According to PBE, In₅AlN₆ (P31m) has a D_calc of 6.321 g/cc, an average nearest-neighbor distance ⟨dNN⟩ of 2.062 Å, a lattice parameter a of 6.062 Å, a cell parameter along the c axis of 5.656 Å, an average distance d_avg from In to the 4 nearest atoms of 2.183 Å and an average distance d_avg from Al to the 4 nearest atoms of 1.927 Å.
At the PBE level, the (0 1 0) facet of Si₂N₂O (Cmc2₁) (11.0 Å film) (remark: doubtful: it includes the strain energy of another functional's geometry) shows a surface energy γ of 2.01 J/m2.
At the HSE06 level, a (11-20) thin film of CaKCO₃F (about 8 Å thick, with Se for the outermost O) shows a computed smallest direct gap of 3.735 eV.
According to PBEsol, the (1 1 0) facet of B1 BaS (20.2 Å film) has a conduction band minimum below the vacuum level of 2.27 eV. In the lab, BaS (cubic, Fm-3m) shows an electron affinity of 0.84 eV (800 K).
At the PET-OMat-S (machine-learned potential) level, MoZrP₂ (Imm2) shows an E_f of -0.92 eV/atom.
At the r2SCAN level, lithium-site nickel in MnLiF₃ (R-3) (1 in 8) shows a net magnetic moment of the simulation cell (spin only) of 1.074 Bohr magnetons and a largest single-site spin moment (m_max) of 4.598 Bohr magnetons.
At the PBEsol level, the (100) surface of TaW (Cmmm) (11.2 Å film) shows an average nearest-neighbor distance ⟨dNN⟩ of 2.696 Å, a height difference between the highest and lowest nuclei in the film of 9.490 Å and a closest atom–atom distance of 2.624 Å.
At the MS2 level, the (0 0 1) facet of rutile GeO₂ (P4₂/mnm) (4.4 Å film) shows a computed band gap Eg of 0.89 eV. As measured, bulk GeO2 (rutile, P42/mnm) has a band gap of 4.6 eV (single crystal, spectroscopic ellipsometry).
According to PBE, a neutral Zn vacancy in ZnCd3S4 (P-43m) (32-atom cell) (remark: doubtful: the moment doesn't fit the electron count, so bands are partly filled on this k-mesh) has a net magnetic moment of the simulation cell (spin only) of 0.879 Bohr magnetons and a largest single-site spin moment (m_max) of 0.082 Bohr magnetons.
At the r2SCAN level, molybdenum-site tantalum (next to 6 Mo and 2 W) in Mo₄W (C2/m) (12.5% Ta) shows a lattice parameter a of 13.06 Å, a lattice constant b of 4.481 Å, a cell parameter along the c axis of 2.744 Å, an average distance from the dopant site to its 8 nearest neighbors of 2.758 Å and a change in cell volume per atom of 1.289 %.
According to PBE, zinc-site gold in ZnCdMg₂O₄ (P4mm) (1 in 4) (remark: doubtful) has a net magnetic moment of the simulation cell (spin only) of 0.232 Bohr magnetons and a largest single-site spin moment (m_max) of 0.093 Bohr magnetons.
At the EAM (force field) level, PdFe (R-3m) shows a B0 of 172 GPa.
At the PBEsol level, the (110) surface of fluorite SrF2 (Fm-3m) (6.0 Å film) shows a conduction band minimum below the vacuum level of 0.86 eV.
At the r2SCAN level, the (010) surface of AlGaAs2 (Cm) (6.0 Å film) (remark: doubtful: it includes the strain energy of another functional's geometry) shows a surface energy γ of 0.75 J/m2.
According to LDA, Bi₃SbSeTe₅ (P1) has a computed HOMO-LUMO gap of 0.122 eV.
At the PBE level, Mg2SnS3 (Immm) shows a harmonic mean of the directional hole effective masses of 0.232 m₀.
At the PBE level, the (1 1 0) facet of AuNi₂Ir (Pmmm) (4.3 Å film) shows a surface energy γ of 1.56 J/m2.
At the LDA level, the (110) surface of PbSnTe2 (P4/mmm) (9.6 Å film) shows a valence band maximum below the vacuum level of 4.47 eV.
At the r2SCAN level, a neutral lanthanum antisite on the indium site in In₃La (Pm-3m) (32-atom cell, La-rich) shows a formation energy E_f of -0.40 eV.
According to PBE, Zn substituting for Al in AlBN2 (P-4m2) (1 in 8) has a substitution energy of 3.79 eV.
At the LDA level, a neutral O interstitial in CuS2 (Pa-3) (24-atom cell, S-rich) (remark: doubtful: it includes the strain energy of another functional's geometry) shows a formation energy E_f of -0.82 eV.
At the GLLB-SC level, a sheet of W2Se3Te (C2/m) (1 layer) shows a computed smallest direct gap of 2.071 eV.
According to PBE, ZrSiSe (P4/nmm) has a computed band gap Eg of 0.00 eV.
According to PBEsol, Mg₃CaF₈ (Pm-3m) (remark: doubtful: the cell and its end members may not have kept one structure) has a formation energy referenced to the Fm-3m phases of CaF₂ and MgF₂ of 34.09 meV per atom.